Formula  Symmetry  Case  expt.  Functional  Remark  Result
orthorhombic In₄Rh₆NbTi  #65  -  -  vdW-DF3-opt2  -  electronic DOS in a window of about ±0.4 eV centered on the Fermi energy 0.698 states/eV per atom
orthorhombic ZnPt₃Sb₂  #63  -  -  r²SCAN+rVV10+SOC  -  electronic DOS in a window of about ±0.4 eV centered on the Fermi energy 0.378 states/eV per atom
rhombohedral NiCo₇Nb₃Ti  #160  -  -  DFT (PBEsol)  -  electronic DOS in a window of about ±0.4 eV centered on the Fermi energy 1.426 states/eV per atom
tetragonal Zn₈AuAg₃Ti₄  #139  -  -  MS0  -  electronic DOS in a window of about ±0.4 eV centered on the Fermi energy 0.852 states/eV per atom
HfMo3W2N6  P3m1  on the lattice of HfMo3Cr2N6  -  DFT (PBEsol)  -  electronic DOS in a window of about ±0.4 eV centered on the Fermi energy 0.348 states/eV per atom
orthorhombic NbHf₃O₈  #65  uniaxial ε_[001] = +2%, ε⊥ = 0  -  HSE06 hybrid DFT  doubtful: a missing or small moment may come from starting with too little spin, or none  electronic DOS in a window of about ±0.4 eV centered on the Fermi energy 0.248 states/eV per atom
trigonal V₅S₄Se₆  #156  uniaxial [1-100] strain of -1.2%  -  rMS-RPBEl  -  electronic DOS in a window of about ±0.4 eV centered on the Fermi energy 0.620 states/eV per atom
monoclinic PbSn₃Pd₈  #6  uniaxial [100] strain of -1%  -  r2SCAN meta-GGA  -  electronic DOS in a window of about ±0.4 eV centered on the Fermi energy 0.353 states/eV per atom
tetragonal In₃Cu₁₂Fe  #123  uniaxial ε_[100] = +4.5%, ε⊥ = 0  -  HSE12s  -  electronic DOS in a window of about ±0.4 eV centered on the Fermi energy 0.252 states/eV per atom; spin polarisation of the electronic states near the Fermi level -6.54 %; largest local magnetic moment (spin contribution) 3.606 μ_B
tetragonal La₂SbSe  #123  -  -  r2SCAN meta-GGA  -  electronic DOS in a window of about ±0.4 eV centered on the Fermi energy 0.434 states/eV per atom
Pt4Ag2InGa  P4/mmm  +2% biaxial strain in the (001) plane  -  MS-B86bl  -  electronic DOS in a window of about ±0.4 eV centered on the Fermi energy 0.290 states/eV per atom
orthorhombic copper vanadium selenide (Cu₃VSe₄)  #44  -  -  r2SCAN meta-GGA  -  electronic DOS in a window of about ±0.4 eV centered on the Fermi energy 0.427 states/eV per atom
monoclinic NiCoCr₆Mo₂Nb₂  #10  -  -  DFT-LDA  -  electronic DOS in a window of about ±0.4 eV centered on the Fermi energy 1.211 states/eV per atom
orthorhombic iron monoaluminide (FeAl)  #62  -  FeAl (Pm-3m): ordered moment 0 μB (for Fe)  DFT (PBEsol)  -  electronic DOS in a window of about ±0.4 eV centered on the Fermi energy 0.771 states/eV per atom; spin polarisation of the electronic states near the Fermi level -41.63 %; largest local magnetic moment (spin contribution) 1.872 μ_B
tetragonal Ni₂PuSi₂  #139  -  -  DFT-LDA  -  electronic DOS in a window of about ±0.4 eV centered on the Fermi energy 1.688 states/eV per atom; largest local magnetic moment (spin contribution) 4.603 μ_B
orthorhombic Al₄CoCe  #63  -  -  r2SCAN meta-GGA  -  electronic DOS in a window of about ±0.4 eV centered on the Fermi energy 0.981 states/eV per atom